We ran MACE-MPA-0+D3(BJ) (machine-learned potential) on Cs1 Nb1 O3 in Amm2 and found that its volume is 18.9 Å³ per atom. Experiment gives Cs1 Nb1 O3 (P21/c) a volume of 18.67 Å³/atom (diffraction). We ran DFT-PBEsol on F2 Hf1 N2 Zr1 in P-4m2 and found that its volume is 11.2 Å³ per atom. When wurtzite AlN in P63mc (-1.6% uniaxial strain along [0001]) is calculated with PBEsol+D3, the volume is 10.3 Å³ per atom. Experimentally, unstrained AlN (P63mc) has a volume of 10.43 Å³/atom (diffraction). When Cu1 Mg1 S2 in P-4m2 is calculated with PET-OMat-S (machine-learned potential), the volume is 20.4 Å³ per atom. When Cd2 Se1 Te1 in R3m is calculated with MACE-MPA-0 (machine-learned potential), the volume is 33.4 Å³ per atom. We ran PBE+D3(BJ) on K2 Se3 in Cmc21 and found that its volume is 29.6 Å³ per atom. Measurements on K2 Se3 (Cmc21) find a volume of 30.89 Å³/atom (diffraction). When MgCd2ZnO4 in P3m1 is calculated with DFT-PBEsol, the volume is 14.0 Å³ per atom. We ran DFT-PBEsol on Ti2CSn MAX phase (+0.8% biaxial strain in the (0001) plane) and found that its volume is 14.7 Å³ per atom. When Cl1 Hg1 N1 in P21/c (at 4 GPa) is calculated with DFT-PBE, the volume is 23.4 Å³ per atom. We ran modified Tersoff (force field) on diamond cubic Si in Fd-3m and found that its volume is 20.0 Å³ per atom. Experiment gives it a volume of 20.02 Å³/atom (diffraction). We ran DFT-PBE on C1 Si1 Zr2 in Pmmn (at 1.5 GPa) and found that its volume is 16.0 Å³ per atom. We ran DFT-PBEsol on Al4 Cu1 Ni3 in P4/mmm and found that its volume is 12.0 Å³ per atom.